crystal, space group, system, method, remark, result, experimental value
VO2F, P1, -, r2SCAN meta-GGA, -, density 3.40 g cm⁻³; cohesive energy Ec 5.45 eV atom⁻¹, -
Ca2Fe2N3, C2/m, -, r2SCANh, -, "Eg (r2SCANh) 1.36 eV; Eg,dir − Eg (r2SCANh) 0.23 eV", -
ZnAu2Cl4, P42/nnm, -, r2SCAN+rVV10, -, density 5.69 g cm⁻³; energy above the lowest-energy combination of other phases 94 meV per atom; cohesive energy Ec 2.78 eV atom⁻¹, -
K2GeO2S, C2/m, -, r2SCAN meta-GGA, -, ΔHf -1.6 eV atom⁻¹, -
Cs2ZnSiTe4, P2/c, -, r2SCAN+rVV10, -, volume per atom 39 Å³/atom, -
LiYCu2P2, P-3m1, -, r2SCAN meta-GGA, -, phonon-limited resistivity at room temperature along the most conductive direction (r2SCAN) 37.66 uOhm cm; density × phonon-limited electrical resistivity at room temperature 202.2 μΩ cm g/cm³, -
AgNbO3, Pmc21, -, r2SCAN meta-GGA, -, high-frequency dielectric constant 6.03; minimum optical phonon frequency at q = 0 64 cm-1; top of the phonon spectrum at Γ with the LO–TO correction applied 858 cm-1; mean polar phonon frequency 135 cm-1, -
SrPdP, P63/mmc, pair: P Pd, "PET-MAD, in a cluster expansion on structures that the potential relaxed and DFT didn't", -, energy of ordering from the cluster expansion of a machine-learned force field 197 meV per atom, -
LiBeSnF7, P21/c, -, r2SCAN+rVV10, -, minimum optical phonon frequency at q = 0 26 cm-1; top of the phonon spectrum at Γ with the LO–TO correction applied 1030 cm-1, -
Sc2ZrP2H2, R-3m, -, r2SCAN meta-GGA, -, magnetic moment per atom 0.0 Bohr magnetons per atom, -
ZrRuSb, F-43m, -, PBEsol with the coupling to phonons, -, electronic heat capacity coefficient γel 17.34 mJ/(mol K²), -
TaWAs2, P-6m2, -, r2SCAN meta-GGA, -, volume per atom 17 Å³/atom, -
SiCH2Br2, Cc, -, r2SCAN+rVV10, -, ΔHf -0.5 eV atom⁻¹, -
Cd2InAsTe, R3m, -, r2SCANh, -, volume per atom 30 Å³/atom, -
Mg2Pd3CuBi3, P3m1, -, r2SCAN+rVV10, -, volume per atom 21 Å³/atom, -
PdSnS, P213, -, r2SCAN+rVV10, without LO-TO splitting, highest optical phonon frequency at Γ 297 cm-1, -
Gd2H4S, R-3m, -, r2SCAN meta-GGA, -, inverse absorption coefficient α⁻¹ at 30.4 nm from time-dependent density functional theory 19.4 nm; inverse absorption coefficient α⁻¹ at 58.4 nm from time-dependent density functional theory 20.5 nm; R(30.4 nm) from TDDFT 1.16 %; R(58.4 nm) from TDDFT 3.6 %; ratio of the absorption depth at 30.4 nm to that at 58.4 nm 0.90, -
CaGe3HCl5, P3m1, -, vdW-DF-cx, -, volume per atom 26 Å³/atom, -
Sr3Al2O5Te, P213, -, "an independent-particle absorption spectrum (r2SCAN, shifted to HSE06's gap)", -, Δn(589 nm) 0.000; index of refraction at 589 nm 1.93; computed optical absorption edge minus bandgap 0.12 eV, -
Sc2Rh6C, Fm-3m, -, r2SCAN meta-GGA, -, density 9.56 g cm⁻³; energy above the lowest-energy combination of other phases -101 meV per atom; cohesive energy Ec 6.06 eV atom⁻¹; electronic DOS g(EF) 0.56 per eV per atom, -
Ba3Mg2Au2Te2, R-3m, -, "r2SCAN+rVV10, from the optical spectrum", -, conduction-electron plasma energy 2.29 eV, -
K2(HTeO3)2·H2O, P21, -, r2SCAN meta-GGA, -, ΔHf -1.3 eV atom⁻¹, -
Na3Hg, P63/mmc, -, r2SCAN+rVV10, -, maximum plasma frequency over all directions 4.49 eV; ratio of the second-smallest to the smallest plasma frequency 1.0, -
Nb5Te4, I4/m, -, r2SCAN+rVV10, -, "hyperbolic window width ΔE 0.00 eV; CIE 1976 a,b chroma 5; color coordinate L* 75; CIE a* 0.00; b* 5; minimum plasma frequency over polarization directions 2.53 eV", -
LiOs2O2Br4, Cm, -, optB86b-vdW, -, ΔHf -0.6 eV atom⁻¹, -
Li2ZnSi, P63/mmc, -, r2SCAN+rVV10, -, volume per atom 15 Å³/atom, Li2ZnSi (P-3m1): volume 16.06 Å³/atom (diffraction)
Nd2TiO2Se3, C2221, -, r2SCANh, 4f moments left out, magnetic moment per atom 0.0 Bohr magnetons per atom, -
WC-type MoN, P-6m2, -, DFT (PBEsol), -, electrical resistivity due to phonon scattering at room temperature along the least resistive direction 15.57 uOhm cm; resistivity anisotropy ρ_max/ρ_min 1.27; ρ(300 K) for 8 nm × 8 nm wire 19.8 uOhm cm, -
LiCu2Si, Fm-3m, -, r2SCAN meta-GGA, -, volume per atom 12 Å³/atom, volume 12.04 Å³/atom (diffraction)
orthorhombic Ti3Sn, -, -, r2SCAN meta-GGA, -, maximum on-site magnetic moment 0.76 μB; saturation magnetization 0.00 T; magnitude of the spin polarisation of the Fermi-level density of states 0.0 %; energy advantage of parallel spin alignment over the best alternative arrangement -11 meV per magnetic atom, -
BiTeBr, Pnma, -, r2SCAN with spin-orbit coupling, -, spin splitting at the top of the valence band with the r2SCAN meta-GGA 0.000 meV; Rashba spin-orbit coupling strength at the top of the valence band in r2SCAN 0.00 eV Å; r2SCAN spin splitting at the conduction band minimum 0.000 meV; CBM Rashba splitting parameter calculated with r²SCAN 0.00 eV Å; valence-band-edge valley splitting calculated with r²SCAN 0.000 meV, -
CuScIn2Cl6, Fm-3m, -, r2SCAN meta-GGA, -, computed band gap Eg 1.9 eV, -